First-principles data

Task: estimate the ωB97M-V//ωB97X-D3(BJ) result for the gas-phase EI fragmentation pathway AlH2F + e⁻ → AlH2 + F⁺ + 2e⁻ (remark: not checked against measurements).
Answer: thermochemical threshold E_th(0 K) 24.26 eV

Task: estimate the PBEsol result for anti-site disordering in TiSi (Pnma) (long-range atomic order 0.90, ordered limit 1, random limit 0) (remark: run without spin, though such a defect may be magnetic).
Answer: electronic density of states at the Fermi energy, N(E_F) 0.49 states/(eV atom) and energy per atom relative to the perfect crystal 0.143 eV/atom

Task: estimate the PBEsol result for the band of the Mo-O stretch of O bonded to Ge and Mo (mixed with the Ge-O stretch of O bonded to Ge and Mo; one mode per cell) at the reacting site after the step O-H* + MoO2Cl2 → O-MoO2Cl* + HCl on Ge(100)-(2×1), with one OH and one H on each dimer, and every OH on the same side of the row (1.3 nm² cell) (remark: not checked against measurements; the product may have lower forms; rough, from few k-points).
Answer: in-plane IR intensity per cell (x + y) 1300 km/mol

Task: estimate the r²SCAN+rVV10 result for tricarbonyl(1,3-cyclohexadiene)ruthenium adsorbed on bare Cu2O(111) (coverage 0.81 per nm², intact) (remark: a bond of the surface opens).
Answer: Bader charge on the adsorbate (net, positive for electron loss) 0.20 e and VL shift upon adsorption -0.79 eV

Q: What does LDA on r²SCAN+rVV10 geometries give for a free-standing (110) film of 8 cation layers cut from polar orthorhombic (Pca21) Hf0.5Zr0.5O2 (polar axis c, Hf and Zr in alternate planes, with 2 H2O taken up on each face per 37 Å² cell) (remark: the same calculation in r2SCAN+rVV10 missed its lab check)?
A: The specific surface energy (mean of both faces, relative to the crystal and free H2O at 0 K) is -0.02 J/m2 and the total-energy change on adsorption per H2O added to the pristine slab (negative if stabilizing) is -2.072 eV.

Q: What does LAK on r²SCAN geometries give for an O atom (bonded to 1 In, 1 Ga and 2 Zn; 3.98 Å from the defect) at interstitial H (charge +1; as a hydroxyl; nearest metals Zn at 2.4 Å, Zn at 2.6 Å, In at 2.7 Å, Ga at 3.0 Å and In at 3.0 Å) in amorphous InGaZnO4 (cooled at 270 K/ps) (remark: such values missed their lab check; a learned potential made the glass; includes a lasting rearrangement of the glass)?
A: The ¹⁷O QCC (C_Q) is 3.71 MHz.

Task: estimate the PBE0-D3(BJ) on r²SCAN+rVV10 geometries result for one Kr atom in amorphous Si2N2O network (min.-energy site, 1 cell, d(center–nearest atom) = 2.63 Å in pristine glass, min. contact d(Kr···O) = 2.82 Å) (remark: not checked against measurements; a learned potential made the glass).
Answer: solution energy (relative to the free gas, negative if bound) 0.35 eV

Task: estimate the PBE0-D3(BJ) result for gaseous Al(nBu)Cl2.
Answer: d(Al-C), centre to ligand 1.939 Å, d(Al-Cl), centre to ligand 2.100 Å, IAO net atomic charge on the central aluminum atom 1.03 e and q(Al) of the central atom from Bader analysis 2.34 e

Task: estimate the transition-state theory on rev-vdW-DF2//r²SCAN+rVV10 result for the reaction Hf(MeCp)2Me(OMe) → C14H19HfO* + H* (by C-H scission; Hf(MeCp)2Me(OMe) = methoxo(methyl)bis(methylcyclopentadienyl)hafnium) at a full inhibitor layer of 3-hexyne (bound by hexyne → C6H9* + ½ H2; 3.4 per nm²) on bare W(110) (1.48 nm² cell, gas at 10 Pa) (remark: not checked against measurements; a product has no bond to the surface, and might desorb; assumes that the H is carried off; with estimated vibrations).
Answer: log10(net TOF / s⁻¹) at 150 °C, without competing reactions -18.8, log10(net TOF / s⁻¹) at 250 °C, without competing reactions -16.1 and log10(net TOF / s⁻¹) at 350 °C, without competing reactions -14.1

Q: What does PBE0-D3(BJ) give for the gas-phase reaction B(OEt)3 + H2O → B(OH)(OEt)2 + EtOH (remark: not checked against measurements)?
A: The ΔH_298K for the reaction is 5.0 kJ/mol and the entropy change of the reaction at 298 K and 1 bar is 34 J/(mol K).

Q: What does binary-encounter-Bethe (BEB) theory on Hartree-Fock orbitals with an ωB97M-V threshold give for gaseous InMeF(dmp) (name: (3-dimethylaminopropyl)fluoro(methyl)indium) (remark: not checked against measurements)?
A: The Maxwellian electron-impact ionization rate coefficient at T_e = 2 eV is 4.3e-16 m³/s, the Maxwellian electron-impact ionization rate coefficient at T_e = 3 eV is 3.4e-15 m³/s, the Maxwellian electron-impact ionization rate coefficient at T_e = 5 eV is 2.4e-14 m³/s and the Maxwellian electron-impact ionization rate coefficient at T_e = 10 eV is 1.3e-13 m³/s.

Q: What does PBEsol give for tetragonal (P42/nmc) ZrO2 with Sc on 6.25% of the cation sites and compensating vacancies on 1.56% of the O sites (clamped to the polar phase's (001) plane at -1% biaxial strain, in its own lowest orientation, one quasi-random Zr30Sc2O63 cell) (remark: the same calculation in r2SCAN+rVV10 missed its lab check)?
A: The ΔE vs. polar Pca21 film is 9.5 meV per formula unit.

Q: What does CCSD(T) with measured sublimation enthalpies and rev-vdW-DF2's formation energy of the solid give for the reaction Ni(tmeda)Cl2(g) + 5/2 SiH3N(CH3)2(g) → NiSi2(s) + tmeda(g) + 1/2 SiCl4(g) + 5/2 CH3NCH2(g) + 5 H2(g) (tmeda: tetramethylethylenediamine)?
A: The enthalpy of reaction at 298 K is 1.71 eV.

Q: What does r²SCAN+rVV10//rev-vdW-DF2 give for the reaction Mo(N(CH3)2)3* → Mo(N(CH3)2)2* + N(CH3)2* on Mo(111) (remark: the same calculation in rev-vdW-DF2 missed its lab check)?
A: The forward barrier E_a,fwd, referenced to the adsorbed reactant is 0.09 eV.

Q: What does r2SCAN give for tetragonal P42/nmc Hf0.5Zr0.5O2 with In and Ta substituting 6.25% and 6.25% of the cations, respectively (zero pressure, one Hf14Zr14In2Ta2O64 SQS) (remark: not checked against measurements)?
A: The computed VBM–CBM gap (counting any defect levels) is 4.33 eV.

Task: estimate the rev-vdW-DF2 result for Al(iPr)3 adsorbed on bare Cu(111) (molecularly adsorbed at 0.67 per nm²).
Answer: closest bonding distance of adsorbate C to surface Cu 2.14 Å

Q: What does CCSD(T)//PBE0-D3(BJ) give for the gas-phase reaction ZrEt4 → ZrHEt3 + C2H4 (remark: not checked against measurements)?
A: The ΔH_298K for the reaction is 113.7 kJ/mol.

Task: estimate the HSE06 + a hydrogenic model with r²SCAN's band mass result for Ag_Ge in α-GeTe (R3m) (remark: spin-orbit coupling matters here, and is left out; less sure for a partly filled d or f shell; this method missed its lab check).
Answer: (0/1-) acceptor level above the valence band 0.00 eV and (0/1-) acceptor level below the conduction band 0.73 eV

Q: What does r2SCAN give for an extra H atom in amorphous Ta50N32O18 (in one cell, at the highest saddle of the easiest endless path, with nearby atoms Ta 1.75, Ta 1.77, N 1.89 Å away, without zero-point energy) (remark: not checked against measurements; for H in metallic glasses such barriers are mostly above the measured ones; a learned potential made the glass)?
A: The activation energy for permeation per atom relative to H2 gas is 0.52 eV and the diffusion activation energy is 1.24 eV.

Q: What does HSE06 ΔSCF on r²SCAN+rVV10 geometries give for a surface O atom (bonded to 3 Ti, and to Hf of the adsorbate; 1.1 Å below the adsorbate-free surface's top heavy atom) beside the adsorbed product of the step Hf(NMe2)4 → Hf(NMe2)3* + NMe2* on TiO2(110) (rutile, clean surface) (θ = 0.87 nm⁻²) (remark: its lab check passed, but had no case like this; the product may have lower forms)?
A: The oxygen 1s ionisation energy referred to the adsorbate-free surface's vacuum level after calibration against a single measured line is 536.41 eV and the XPS chemical shift of O 1s from the substrate component is 0.27 eV.

Q: What does optB86b-vdW on r²SCAN geometries give for RuTi (Pm-3m)?
A: The formation energy from the elements is -0.76 eV/atom.
Experiment gives it a formation enthalpy of -154 kJ/mol (by calorimetry).

Q: What does RPBE//rev-vdW-DF2 give for the reaction IrF4* → IrF3* + F* on Ir(111) (remark: this method puts whole depositions too far uphill)?
A: The ΔE_r (each adsorbed species calculated separately) is -0.63 eV.

Task: estimate the r²SCAN+rVV10//rev-vdW-DF2 result for the reaction CH3CH* + O* → CH2CH* + OH* on Rh(111) (remark: not checked against measurements; the slab's lower magnetic state isn't used).
Answer: ΔE_r (each adsorbed species calculated separately) 0.12 eV

Task: estimate the rev-vdW-DF2 on r²SCAN+rVV10 geometries result for Sb (single atom) / free-standing pristine 1L 1T-PtSe2 (remark: not checked against measurements; a trap on the path costs more to leave).
Answer: barrier to cross the sheet from its landing position 1.91 eV